DFT results

| crystal | space group | case | method | remark | result | observed |
|---|---|---|---|---|---|---|
| RbBO$_2$ (rubidium metaborate) | R-3c, #167 | - | optB88-vdW | - | lattice constant a 13.238 Å; lattice constant c 7.558 Å | a = 13.157, c = 7.743 Å (293 K) |
| BaMnF$_4$ (barium manganese fluoride) | Cmc2$_1$, #36 | - | vdW-DF3-opt2 | - | formation energy -3.25 eV per atom | - |
| c-boron arsenide | - | - | BLYP | - | isotropic shear modulus 120 GPa; isotropic Young's modulus 268 GPa; isotropic Poisson's ratio 0.117; elastic constant C11 250 GPa; elastic constant C12 50.0 GPa; elastic constant C13 50.0 GPa | shear modulus = 128 GPa (zincblende, single crystal, averaged), Young's modulus = 388 GPa (cubic, single crystal), Poisson's ratio = 0.22 (cubic), C11 = 285 GPa (cubic, single crystal, 298 K), C12 = 76 GPa (single crystal, 295 K, picosecond interferometry) |
| magnesite (MgCO3) | R-3c | - | HSE06+D3 | - | static dielectric constant 6.5 | static permittivity = 8.1 (291 K, at 0.2 MHz) |
| Pb$_5$S$_2$I$_6$ | C2/m, #12 | on the r2SCAN+rVV10 structure | evGW0 | - | theoretical band gap 2.88 eV | optical gap = 2.0 eV (approximate value, reflection spectra) |
| Ba$_3$MgTa$_2$O$_9$ (barium magnesium tantalate) | P-3m1, #164 | on the r2SCAN structure | r2SCAN with independent particles and HSE06's gap, at long wavelengths | - | refractive index 2.03; birefringence 0.0173 | - |
| rock-salt potassium fluoride | - | - | r2SCAN-L | - | formation energy -2.82 eV per atom | formation enthalpy = -567.3 kJ/mol (298 K) |
| V$_5$Ge$_3$ | I4/mcm, #140 | - | r2SCAN0 | in its own antiferromagnetic order | net magnetic moment 0.00 μB per atom | - |